At the r2SCANh level, Ba₄Zr₃O₉(TeO₃) (space group R3m) shows a total magnetic moment per atom of 0.00 μ_B/atom. According to DFT (r2SCAN), Sr₃IrO₆ (space group P-31c) has a cell volume per atom of 16.4 Å^3/atom. According to r2SCAN+rVV10, Eu₄As₂O (space group I4/mmm) has a computed VBM–CBM gap of 0.00 eV. At the DFT (r2SCAN) level, Zr₈W₁₆O₆₃Se (space group R3) shows a cell volume per atom of 17.8 Å^3/atom. At the hybrid DFT (HSE06) level, MgZn4O5 (space group I-4) shows a computed VBM–CBM gap of 2.91 eV. Experimentally, Mg0.2Zn0.8O (wurtzite, P63mc) has a band gap of 3.58 eV (film, 300 K, UV-Vis transmittance and reflectance). According to hybrid DFT (HSE06), Bi₂Se₂S (space group P-3c1) has a computed minimum direct band gap of 0.94 eV. At the r2SCAN+rVV10 level, BaAg₂SiSe₄ (space group P3₁21) shows a bulk modulus B_0 of 43 GPa. At the hybrid DFT (HSE06) level, CsNaSiAs2 (space group Cmme) shows a computed VBM–CBM gap of 1.44 eV.